Calculated properties

crystal  symmetry  theory  remark  result  experiment
VSeCl  P-3m1, No. 164  r²SCAN+rVV10  the magnetic order is undecided  max. atomic moment 1.83 μB; net magnetization 0.00 T; E(lowest non-FM order) − E(FM) 0.0 meV per magnetic atom  -
LaWO3  R-3c  r²SCAN  -  max. atomic moment 1.07 μB; net magnetization 0.00 T  -
Cu3UO6  R-3, No. 148  r²SCAN+U  -  max. atomic moment 0.57 μB; net magnetization 0.00 T; E(lowest non-FM order) − E(FM) -17 meV per magnetic atom  -
layered Li2MnO3  C2/m, No. 12  r²SCAN  -  max. atomic moment 2.48 μB; net magnetization 0.00 T; E(lowest non-FM order) − E(FM) -1 meV per magnetic atom  ordered moment = 2.345 μB (for Mn, 6 K, neutron powder diffraction)
CuCr2S4  Pbam  PBE  -  max. atomic moment 2.53 μB; net magnetization 0.51 T; abs(P(EF)) 82 %; E(lowest non-FM order) − E(FM) 63 meV per magnetic atom  CuCr2S4 (spinel, Fd-3m): saturation moment per atom = 0.654 μB (4 K)
Cs2Ni(PO4)(OH)  Cc, No. 9  r²SCAN  the magnetic order is undecided  max. atomic moment 1.63 μB; net magnetization 0.13 T; E(lowest non-FM order) − E(FM) 0.0 meV per magnetic atom  -
NiFeO(AsO4)  Pnma  r²SCAN+U  -  max. atomic moment 3.89 μB; net magnetization 0.00 T; E(lowest non-FM order) − E(FM) -61 meV per magnetic atom  -
TlCrSe2  R3m, No. 160  r²SCAN+rVV10  the magnetic order is undecided  max. atomic moment 2.96 μB; net magnetization 0.38 T; abs(P(EF)) 75 %; E(lowest non-FM order) − E(FM) 3 meV per magnetic atom  -
Ni2CoSn  Cmcm  PBEsol  -  max. atomic moment 0.94 μB; net magnetization 0.00 T; abs(P(EF)) 0.0 %; E(lowest non-FM order) − E(FM) -7 meV per magnetic atom  -
MnFe(BO3)(CO3)  P2/c, No. 13  r²SCAN  -  max. atomic moment 4.07 μB; net magnetization 0.00 T; E(lowest non-FM order) − E(FM) -131 meV per magnetic atom  -
CsRuF3  P4/mmm, No. 123  HSE06  -  max. atomic moment 2.85 μB; net magnetization 0.00 T; E(lowest non-FM order) − E(FM) -139 meV per magnetic atom  -
CsFeTi2Te2  P4/mmm, No. 123  r²SCAN  the magnetic order is undecided  max. atomic moment 1.95 μB; net magnetization 0.03 T; abs(P(EF)) 42 %  -
CaUIr2Ge6  P4mm, No. 99  PBE  -  max. atomic moment 2.38 μB; net magnetization 0.00 T; abs(P(EF)) 0.0 %; E(lowest non-FM order) − E(FM) -20 meV per magnetic atom  -
Sr11Os4O24  I41/a, No. 88  r²SCAN+rVV10  the magnetic order is undecided  max. atomic moment 0.82 μB; net magnetization 0.04 T; E(lowest non-FM order) − E(FM) -5 meV per magnetic atom  -
Ca2ReTcO6  P21  r²SCAN  -  max. atomic moment 1.19 μB; net magnetization 0.00 T  -
calcite-type chromium(III) borate  -  r²SCAN  -  max. atomic moment 2.45 μB; net magnetization 0.00 T; E(lowest non-FM order) − E(FM) -3 meV per magnetic atom  -
CaMg2Ni9  R-3m  r²SCAN  -  max. atomic moment 0.55 μB; net magnetization 0.29 T; abs(P(EF)) 49 %; E(lowest non-FM order) − E(FM) 18 meV per magnetic atom  -
MnF3  C2/c  HSE06  -  max. atomic moment 3.27 μB; net magnetization 0.85 T; E(lowest non-FM order) − E(FM) 248 meV per magnetic atom  ordered moment = 4 μB (monoclinic, for Mn, 4.2 K)
Sr2CoRuO6  C2/m, No. 12  r²SCAN+U  -  max. atomic moment 2.92 μB; net magnetization 0.00 T  -
Gd2NCl2F  P-4m2, No. 115  PBE  -  max. atomic moment 6.77 μB; net magnetization 0.00 T; E(lowest non-FM order) − E(FM) -5.4 meV per magnetic atom  -
Cu3MoCl6  P31m  r²SCAN+rVV10  -  max. atomic moment 1.99 μB; net magnetization 0.16 T  -
MnRu3C  Pm-3m, No. 221  PBE  -  max. atomic moment 3.65 μB; net magnetization 0.55 T; abs(P(EF)) 61 %; E(lowest non-FM order) − E(FM) 168 meV per magnetic atom  -
La2CoReO6  P21/c, No. 14  r²SCAN  the magnetic order is undecided  max. atomic moment 2.47 μB; net magnetization 0.00 T  -
LiTiVO4  Imma, No. 74  r²SCAN+U  -  max. atomic moment 1.51 μB  -